Compound  Symmetry  System  Method  Remark  Result  measured
SrPt3Si2  P6/mmm  -  HSE06  -  density of states within about 0.4 eV of the Fermi level 0.382 states/eV per atom  -
B20 RuGe  P213  Mn substituting for Ru, 1 in 16  LDA  doubtful: the moment doesn't fit the electron count, so bands are partly filled on this k-mesh  net spin moment of the cell 3.861 μB; largest spin moment on one atom 2.962 μB  -
Ag2Al  P2/m  -  MS0  doubtful: it relaxed to a cell whose proportions differ from the given one's by over 8%  density of states within about 0.4 eV of the Fermi level 0.197 states/eV per atom  -
IrAl2  P-62m  -  HISS  -  computed band gap 0.00 eV  -
HfV6Ge6 (10-11) surface  P6/mmm, #191  3.9 Å film  PET-MAD-S 1.6 (machine-learned potential)  -  surface energy 1.89 J/m2  -
PtAuGa2  P-3m1, #164  point defect Cu_Au, 1 in 9  r2SCAN+SOC  -  density of states within about 0.4 eV of the Fermi level 0.344 states/eV per atom  -
TaAu5  Amm2, #38  neutral point defect Vac_Au (site 2 of 5), 36-atom cell  r2SCAN  -  density of states within about 0.4 eV of the Fermi level 0.485 states/eV per atom  -
Zr5GaSn2  C2/c  neutral Zr vacancy (6-fold site), 32-atom cell, from the pure elements  PBEsol  -  formation energy 2.40 eV  -
Heusler ScNi2In  -  -  HSE06  -  density of states within about 0.4 eV of the Fermi level 0.463 states/eV per atom  -
Hf2Au2In (101) surface  P42/mnm, #136  10.2 Å film  HISS  -  work function 3.85 eV  -
HfTi2SiO8  Imm2  -  N12-SX  -  computed smallest direct gap 3.525 eV  -
Cs2LiYI6  Fm-3m  neutral Y-on-Li antisite, 40-atom cell, from the pure elements  r2SCAN  -  formation energy 1.96 eV  -
RuAl2  Fddd  -  HSE06  -  lattice constant a 4.690 Å; lattice constant b 7.968 Å; lattice constant c 8.748 Å; density 6.300 g/cm³; mean distance to the nearest neighbour 2.559 Å; mean distance from Al to its 10 nearest neighbours 2.639 Å  a = 8.011, b = 4.716, c = 8.788 Å (orthorhombic TiSi2 type, ceramic, powder XRD, on the paper's own axes), density = 6.206 g/cm³ (X-ray)
CdZnSeTe  I212121, #24  neutral point defect Zn_Cd (site 2 of 2), 32-atom cell, from the pure elements  PET-OMat-S (machine-learned potential)  -  formation energy -0.06 eV  -
RbCl  R3m  S substituting for Cl (site 2 of 2), 25% S  HSE06  -  computed widest gap near the Fermi level 3.170 eV; computed gap between filled and empty levels 0.000 eV; net spin moment of the cell 1 μB  undoped RbCl (NaCl type, Fm-3m): band gap = 8.2 eV
Cu2ZnSnS4  I-4, #82  point defect Te_S, 1 in 16  HSE06  -  computed widest gap near the Fermi level 1.331 eV; computed gap between filled and empty levels 1.331 eV  -